DFT results

Q: What does optB88-vdW give for InCdCsTe<sub>3</sub> (space group C2/c, no. 15)?
A: The volume is 41.0 Å3/atom.
When InCdCsTe3 (C2/c) is measured, the volume is 39.58 Å³/atom (293 K, diffraction).